Simulation summary

Calculations on Ga on Be's site in CdBeSe2 (Pna21) with the study of a defect in HSE06 (with r2SCAN's lattice and size correction) yield a defect's acceptor level by HSE06, above the valence-band top of 2.66 eV, a defect's deepest level by HSE06, from the nearer band edge of 0.15 eV and a Ga's donor level below the conduction-band bottom, by HSE06 of 0.15 eV. Calculations on tetragonal KNaO (P4/nmm) with r2SCAN+rVV10 yield a bulk modulus of 45 GPa. With DFT (PBEsol), we obtain for cubic V(110) (Im-3m) a surface energy of 2.69 J/m². Measurements on V (bcc, Im-3m) find a mean surface energy of 2.5 J/m². Calculations on monoclinic MgIn (Pm) (treated as non-magnetic) with DFT (r2SCAN) yield a volume of 22.8 Å³ per atom. In experiments on MgIn (P4/mmm), the volume is 23.03 Å³/atom (diffraction). With hybrid DFT (HSE06), we obtain for monoclinic HgZn2Se3 (Cc) a complexity factor of the holes in HSE06 of 1.3, a hole mass in HSE06, in the lightest direction of 0.51 mₑ, a hole mass in HSE06, in the heaviest direction of 0.78 mₑ, a least vertical distance from the holes' band to the next, near its edge, in HSE06 of 0.03 eV, an assured complexity factor of the holes in HSE06 of 1.3 and an assured density-of-states mass of the holes in HSE06 of 0.73 mₑ. Calculations on Dy5Zn3 (P4/mmm) with DFT (r2SCAN) yield a bulk modulus of 55 GPa. Calculations on monoclinic HgCd2S3 (Cc) with hybrid DFT (HSE06) yield a calculated least direct gap of 1.52 eV. Calculations on rhombohedral Y2(CN2)3(01-12) (R-3c) with G0W0 from r2SCAN, with the vacuum from r2SCAN yield an ionisation energy by G0W0 of 7.93 eV and an electron affinity by G0W0 of 1.59 eV.